Simulation summary

Calculations on As2GeSb (Cm, no. 8) with PBEsol yield a frequency of the lowest Γ-point optical mode (negative values denote imaginary frequencies) of 83.97 cm⁻¹.

With PET-OMAD-S (machine-learned potential), we obtain for Mg3O5Zn2 (R-3m, no. 166) a V/N of 9.5 Å^3/atom.

Calculations on BaHfO8Sb2 (C2/m, no. 12) with HISS yield a calculated Eg (direct) of 5.352 eV.

With HSE12s, we obtain for CaCu5Si (P4/mmm) a calculated energy gap of 0.00 eV.

With PET-OMAD-S (machine-learned potential), we obtain for In2STe2 (Imm2, no. 44) an E_form of -0.34 eV atom⁻¹.

With SG4, we obtain for AlGeSc (I4/mmm, no. 139) a N(E) within ~0.2 eV of EF of 0.406 states/eV per atom.

With PET-OMat-S (machine-learned potential), we obtain for Cd3HgTe6Zn2 (P3m1, no. 156) (remark: without LO-TO splitting) a maximum zone-center phonon frequency (no LO-TO splitting) of 176 cm⁻¹.

Calculations on As6In7P (R3m, no. 160) (+2% uniaxial strain along [11-20]) with PBEsol (remark: without LO-TO splitting) yield a maximum zone-center phonon frequency (no LO-TO splitting) of 307 cm⁻¹.

Calculations on O9Sc4Sr3 (R3, no. 146) with SOGGA yield a conduction-band effective mass of 0.65 m₀.

With HSE06, we obtain for Al2GaP3 (Cmc2_1, no. 36) a calculated energy gap of 2.50 eV.

Calculations on Mo2NbPtSe8 (Pmm2, no. 25) with HSE06+D3(BJ) yield an E_form of -0.53 eV atom⁻¹.

In experiments on C (R-3m), the volume is 8.74 Å³/atom (diffraction). Calculations on rhombohedral graphite (C) (R-3m, no. 166) with GFN1-xTB (tight binding) yield a V/N of 8.5 Å^3/atom.

With B3PW91, we obtain for AgBHg2SSe3 (Pmn2_1, no. 31) a calculated energy gap of 1.37 eV.

Calculations on HSn (P-3m1, no. 164) with r2SCAN+rVV10 yield a crystal density of 4.328 g/cm³, a mean nearest-neighbour (NN) spacing of 1.724 angstrom, an a-axis lattice constant of 4.661 angstrom, a lattice constant c of 4.883 angstrom and a first-shell ⟨d⟩ at the Sn site of 1.724 angstrom.

With r²SCAN, we obtain for AlNOZn (Pmc2_1, no. 26) a directionally averaged lattice thermal conductivity κL at 300 K of 25.99 W/(m K) and a lattice thermal conductivity (κxx + κyy + κzz)/3 at 300 K with one isotope per element of 27.08 W/(m K).

With r²SCAN, we obtain for B3CFe4Y4 (I4mm, no. 107) a N(E) within ~0.4 eV of EF of 0.592 states/eV per atom, a spin polarization ratio near the Fermi energy of -34.62 %, a max. Γ phonon freq. (computed cell) of 545.3 cm⁻¹, a maximum atom-resolved spin moment of 1.682 Bohr magnetons and a formation energy referenced to the P4/nmm phases of YFeB and YFeC of -2.670 meV per atom.